DFT-r2SCAN predicts that orthorhombic Pt₃AgB (space group Imm2, no. 44) has a formation energy of -0.25 eV per atom.
DFT-r2SCAN gives tetragonal NaPbRhF₆ (space group P4₂nm, no. 102) a formation energy of -2.33 eV per atom.
DFT-r2SCAN gives tetragonal La₂Ir (space group P4₂/mnm, no. 136) a formation energy of -0.68 eV per atom.
In experiments on ScCo2 (Fd-3m), the formation enthalpy is -97.49 kJ/mol (powder, direct synthesis calorimetry). DFT-r2SCAN predicts that ScCo2 (space group Fd-3m) has a formation energy of -0.28 eV per atom.
DFT-r2SCAN gives trigonal Y₃AgIn₂ (space group P-3m1, no. 164) a formation energy of -0.53 eV per atom.
DFT-r2SCAN predicts that tetragonal BaRhZnIn₂ (space group P4/mmm, no. 123) has a formation energy of -0.47 eV per atom.
DFT-r2SCAN gives monoclinic Na₂Cu₂MnSe₄ (space group C2/m, no. 12) a formation energy of -0.74 eV per atom.
r2SCAN+rVV10 gives monoclinic Rb₂KYBr₆ (space group P2₁/c, no. 14) a formation energy of -2.09 eV per atom.
DFT-r2SCAN gives tetragonal Sc₂RhPd (space group P4/mmm, no. 123) a formation energy of -0.98 eV per atom.
r2SCAN+rVV10 predicts that Y8GaGe3Se4 (space group R-3m) has a formation energy of -1.56 eV per atom.
r2SCAN+U predicts that MgNiCo3O8 (space group R-3m) has a formation energy of -1.28 eV per atom.
DFT-r2SCAN predicts that orthorhombic BaY₃Ru (space group Pmma, no. 51) has a formation energy of -0.18 eV per atom.